{"formula": "NbSe2Br2", "sg": "P-1", "xc": "r2SCAN+rVV10", "calculated least direct gap [eV]": 1.25, "calculated band gap with spin-orbit coupling [eV]": 1.17}
{"formula": "cinnabar (mercuric sulfide)", "xc": "r2SCAN+rVV10", "volume [Å³/atom]": 23.8, "experiment": "volume 23.55 Å³/atom (diffraction)"}
{"formula": "ordered Sr0.5Ca0.5YSc2GaSiS2", "sg": "No. 11", "xc": "r²SCAN", "density [g/cm³]": 4.00, "energy above competing phases [meV/atom]": 17, "cohesive energy [eV/atom]": 5.01, "states at Fermi level [per eV per atom]": 0.40}
{"formula": "perovskite strontium hafnium sulfide", "xc": "r²SCAN", "bulk modulus [GPa]": 79}
{"formula": "Mg12Mn4Pd8Rh9Sr2", "sg": "No. 160", "xc": "r2SCAN+rVV10", "energy of formation [eV/atom]": -0.51}
{"formula": "Cd2GeHgS6Sr (100)", "sg": "No. 9", "xc": "r²SCAN", "surface energy [J/m2]": 0.34}
{"formula": "Pd15Te4", "sg": "No. 198", "xc": "r²SCAN", "net moment [μB/atom]": 0.00}
{"formula": "B3ClN4SSr3", "sg": "No. 36", "xc": "r2SCAN+rVV10", "net moment [μB/atom]": 0.00}
{"formula": "Ir15Mo5Os4", "sg": "No. 12", "xc": "r²SCAN", "energy of formation [eV/atom]": -0.26}
{"formula": "BiLa2", "sg": "No. 139", "xc": "r2SCAN+rVV10", "volume [Å³/atom]": 33.9}
{"formula": "NO3Rb2SrTa", "sg": "No. 7", "xc": "DD-RSH-CAM with spin-orbit coupling", "calculated excess of the least direct gap over the band gap by DD-RSH-CAM [eV]": 0.09}
{"formula": "Bi2O13Ti5", "sg": "No. 2", "xc": "HSE06", "calculated band gap [eV]": 3.52}
{"formula": "Al2HgSe2 (0001)", "sg": "No. 164", "xc": "r2SCAN+rVV10", "ionization energy [eV]": 5.68}
{"formula": "CuGe4LaNiY5 (010)", "sg": "No. 13", "xc": "RPBE", "remark": "on (010), next to Cu, Ge, La and Y", "energy of N2's fragments side by side in RPBE [eV]": -1.69}
{"formula": "MoS4Te2Ti2 (0001)", "sg": "No. 166", "xc": "r²SCAN", "work function [eV]": 5.90}
{"formula": "RuSn2Sr (170)", "sg": "No. 63", "xc": "r²SCAN", "surface energy [J/m2]": 0.84}
{"formula": "eta-N3Ta2 (013)", "xc": "r²SCAN", "surface energy [J/m2]": 1.64}
{"formula": "SiS2", "sg": "P21/c", "xc": "r2SCAN+rVV10, without spin-orbit coupling, at 300 K", "density-of-states mass of the electrons [mₑ]": 0.61, "density-of-states mass of the holes [mₑ]": 5.35}
{"formula": "Bi2O6S (310)", "sg": "No. 15", "xc": "r²SCAN", "surface energy [J/m2]": 0.50}
{"formula": "CaGa3NdO7", "sg": "No. 4", "xc": "a search for surface states (r2SCAN)", "remark": "may differ on a face or cut of like energy; 4f levels left out", "calculated reach of empty surface states into the gap [eV]": 0.00, "calculated reach of filled surface states into the gap [eV]": 1.57, "calculated part of the gap that surface states fill [eV]": 1.57}
{"formula": "CuGe6Lu7NiZr", "sg": "No. 2", "xc": "r²SCAN", "net moment [μB/atom]": 0.00}
{"formula": "Cu4Ga3AlTe8", "sg": "P-4m2", "xc": "r2SCAN+rVV10", "volume [Å³/atom]": 27.0}
{"formula": "trirutile zinc tantalate (110)", "xc": "r²SCAN", "surface energy [J/m2]": 0.94}
{"formula": "KAc2SbTe2", "sg": "P-3m1", "xc": "the study of doping limits (r2SCAN+rVV10, against HSE06's band edges)", "p-type doping limit above the valence-band top [eV]": 0.59, "n-type doping limit below the conduction-band bottom [eV]": -0.59}